Computed values

zinc-blende CdS (F-43m) (+3% shear strain between [001] and [110]) was studied in GLLB-SC, where its computed E_g equals 2.27 eV. When unstrained CdS (sphalerite, F-43m) is measured, the band gap is 2.42 eV (298 K).
Ta2O5 (Cmmm) was studied in GW (G0W0@PBE), where its computed E_g equals 3.35 eV. Experiment gives Ta2O5 (phase not stated) a band gap of 3.9 eV.
Ag3Sn (P-6m2) (at 2.5 GPa) was studied in DFT (LDA), where its computed E_g equals 0.00 eV. Experiment gives Ag3Sn (Pmmn) at ambient pressure a band gap of 0 eV (a metal, no gap).
Pb2ZrRuO6 (R3m) (at p = 8 GPa) was studied in revTPSS, where its computed E_g equals 0.00 eV.
α-ZrSi (Pnma) (ε_biax = -2.4% in the (001) plane) was studied in DFT-PBE, where its computed E_g equals 0.00 eV. In the lab, unstrained ZrSi (B27, Pnma) shows a band gap of 0 eV (metallic, no gap).
Se (C2/m) was studied in LDA+SOC, where its computed E_g equals 0.00 eV. In the lab, Se (grey selenium) shows a band gap of 1.8 eV (300 K).
Li2GeO3 (Cmc21) (ε_biax = -1.6% in the (001) plane) was studied in HSE06@PBE, where its computed E_g equals 5.62 eV. As measured, unstrained Li2GeO3 (Cmc21) has an optical gap of 6.0 eV.
NbW3Se6Te2 (Pm) (uniaxial strain ε = -1.6% along [010]) was studied in optB88-vdW, where its computed E_g equals 0.00 eV.
TiW (P21/m) (+1.5% biaxial strain in the (001) plane) was studied in rev-vdW-DF2, where its computed E_g equals 0.00 eV.
Within DFT-PBEsol, Suzuki-type Li6MgBr8 (Fm-3m) is found to have a computed E_g of 4.68 eV.
Within DFT-r2SCAN, Sn2Ge2SeTe3 (Pm) is found to have a computed E_g of 0.29 eV.
Within HSE06@PBE, CdHgS2 (P-4m2) is found to have a computed E_g of 1.19 eV.
Within DFT-PBE, β-Y2Si2O7 is found to have a computed E_g of 4.86 eV.
Na3SbS3 (R3c) (at 6 GPa) was studied in GLLB-SC, where its computed E_g equals 3.65 eV.
Within PBE+rVV10L, LiAg7 (Fm-3m) is found to have a computed E_g of 0.00 eV.
Co2MoVP4 (P-6m2) (uniaxial strain ε = -1.5% along [0001]) was studied in DFT (LDA), where its computed E_g equals 0.00 eV.